DFT results

We ran PBEsol on NaCl-type calcium selenide (remark: without LO-TO splitting) and found that its top optical phonon is 182 cm-1. Measurements on it find a highest zone-centre phonon of 168 cm⁻¹ (single crystal, infrared reflection).
We ran PBE+D3 on antimonselite (antimony triselenide) (remark: without LO-TO splitting) and found that its top optical phonon is 214 cm-1. In the lab, it shows a highest zone-centre phonon of 213.3 cm⁻¹ (orthorhombic Pbnm, single crystal, Raman spectroscopy).
When rock-salt MgS in Fm-3m is calculated with PET-MAD, harmonic, on a structure that the potential relaxed and DFT didn't (remark: without LO-TO splitting), the top optical phonon is 241 cm-1. In experiments on it, the highest zone-centre phonon is 240 cm⁻¹ (infrared spectroscopy).
We ran optB86b-vdW on monoclinic potassium hexafluoroyttrate (remark: without LO-TO splitting) and found that its top optical phonon is 454 cm-1.
We ran RPBE on wulfenite (PbMoO4) in I41/a (remark: without LO-TO splitting) and found that its top optical phonon is 848 cm-1. Experimentally, it has a highest zone-centre phonon of 866 cm⁻¹ (powder, Raman).
When zircon-type ytterbium orthovanadate is calculated with revPBE (remark: without LO-TO splitting), the top optical phonon is 850 cm-1. When YbVO4 (I41/amd) is measured, the highest zone-centre phonon is 898 cm⁻¹ (Raman).
We ran r2SCAN+rVV10, harmonic on tetragonal bismuth chloride oxide in P4/nmm (remark: without LO-TO splitting) and found that its top optical phonon is 487 cm-1.
When schafarzikite (FeSb2O4) is calculated with MS2 (remark: without LO-TO splitting), the top optical phonon is 655 cm-1. As measured, it has a highest zone-centre phonon of 709 cm⁻¹ (polarised Raman).
We ran HSE06+D3 on TbMnO3 in Pnma (remark: without LO-TO splitting) and found that its top optical phonon is 694 cm-1. Measurements on it find a highest zone-centre phonon of 644.4 cm⁻¹ (orthorhombic perovskite, single crystal, 300 K, far-infrared reflectivity).
When BaFe12O19 in P63/mmc is calculated with RPBE (remark: without LO-TO splitting), the top optical phonon is 590 cm-1. As measured, BaFe12O19 (M-type hexaferrite (magnetoplumbite), P63/mmc) has a highest zone-centre phonon of 720 cm⁻¹ (film, Raman scattering).
We ran PET-OMat, harmonic, on a structure that the potential relaxed and DFT didn't on rock salt strontium oxide (remark: without LO-TO splitting) and found that its top optical phonon is 197 cm-1. Measurements on SrO (Fm-3m) find a highest zone-centre phonon of 224.2 cm⁻¹ (TO mode).
We ran PBEsol, harmonic, on the crystal relaxed again in that on thiospinel zinc thiochromite (remark: without LO-TO splitting) and found that its top optical phonon is 381 cm-1.
When B1 rubidium chloride is calculated with vdW-DF2 (remark: without LO-TO splitting), the top optical phonon is 121 cm-1. In the lab, RbCl (Fm-3m) shows a highest zone-centre phonon of 118 cm⁻¹ (film, far-infrared transmission).
When gallium antimonide is calculated with LAK (remark: without LO-TO splitting), the top optical phonon is 215 cm-1. Experimentally, it has a highest zone-centre phonon of 226 cm⁻¹ (by Raman scattering, on a bulk sample).
When monoclinic Ba2CuTeO6 in C2/m is calculated with rVV10 (remark: without LO-TO splitting), the top optical phonon is 617 cm-1.
When spinel zinc gallate in Fd-3m is calculated with revPBE+D3 (remark: without LO-TO splitting), the top optical phonon is 681 cm-1. In the lab, it shows a highest zone-centre phonon of 706 cm⁻¹ (powder, Raman).
When Nb2CAs MAX phase is calculated with r²SCAN (remark: without LO-TO splitting), the top optical phonon is 597 cm-1.
We ran r2SCAN0 on lithium fluoride (remark: without LO-TO splitting) and found that its top optical phonon is 328 cm-1. In experiments on LiF (Fm-3m), the highest zone-centre phonon is 305.2 cm⁻¹.
We ran PBE+U on CrBr3 in R-3 (remark: without LO-TO splitting) and found that its top optical phonon is 290 cm-1. Measurements on CrBr3 (R-3) find a highest zone-centre phonon of 278 cm⁻¹ (rhombohedral BiI3 type, single crystal, Raman spectroscopy).
When 2H-tin disulfide in P-3m1 is calculated with PBEsol, harmonic, on the crystal relaxed again in that (remark: without LO-TO splitting), the top optical phonon is 339 cm-1. Experimentally, it has a highest zone-centre phonon of 339 cm⁻¹ (single crystal, room-temperature far-infrared reflectivity).
When B1 rubidium bromide is calculated with r2SCAN+D4 (remark: without LO-TO splitting), the top optical phonon is 91 cm-1. Experiment gives RbBr (Fm-3m) a highest zone-centre phonon of 88 cm⁻¹ (film, far-infrared transmission).
When double perovskite Ba2MgWO6 in Fm-3m is calculated with optB88-vdW (remark: without LO-TO splitting), the top optical phonon is 790 cm-1. Measurements on it find a highest zone-centre phonon of 807 cm⁻¹ (300 K, Raman spectroscopy).
We ran r2SCAN+D4 on chalcopyrite copper iron sulfide (remark: without LO-TO splitting) and found that its top optical phonon is 368 cm-1.
We ran vdW-DF3-opt2 on chalcopyrite copper gallium sulfide in I-42d (remark: without LO-TO splitting) and found that its top optical phonon is 347 cm-1. Measurements on it find a highest zone-centre phonon of 372 cm⁻¹ (chalcopyrite, Raman spectroscopy).
We ran PBE+D3 on orthorhombic magnesium ferrite in Imma (remark: D3 may have made this false; without LO-TO splitting) and found that its top optical phonon is 623 cm-1.
We ran BEEF-vdW on orthorhombic tantalum(V) nitride (remark: without LO-TO splitting) and found that its top optical phonon is 865 cm-1. As measured, Ta3N5 (orthorhombic Ta3N5, Cmcm) has a highest zone-centre phonon of 910 cm⁻¹ (film, 300 K, Raman spectroscopy).
When cadmium silicon phosphide chalcopyrite is calculated with MS2 (remark: without LO-TO splitting), the top optical phonon is 501 cm-1.
When wolframite-type magnesium tungstate in P2/c is calculated with optB86b-vdW (remark: without LO-TO splitting), the top optical phonon is 898 cm-1. Experimentally, it has a highest zone-centre phonon of 916.8 cm⁻¹ (wolframite, highest Raman-active mode (Ag); infrared modes not listed, Raman spectroscopy).
When spinel zinc ferrite is calculated with PBE+D3 (remark: without LO-TO splitting), the top optical phonon is 603 cm-1. In experiments on ZnFe2O4 (Fd-3m), the highest zone-centre phonon is 647 cm⁻¹ (spinel, 300 K, Raman spectroscopy).
When rock salt lithium bromide is calculated with r2SCANh (remark: without LO-TO splitting), the top optical phonon is 156 cm-1. In the lab, LiBr (Fm-3m) shows a highest zone-centre phonon of 171 cm⁻¹ (film, 295 K, far-infrared transmission minimum).
We ran PBE+D3 on orthorhombic aluminum tungstate in Pbcn (remark: D3 may have made this false; without LO-TO splitting) and found that its top optical phonon is 1030 cm-1.
We ran OFR2 on zinc blende mercury selenide (remark: without LO-TO splitting) and found that its top optical phonon is 121 cm-1. Experiment gives HgSe (F-43m) a highest zone-centre phonon of 133 cm⁻¹ (90 K, Raman scattering).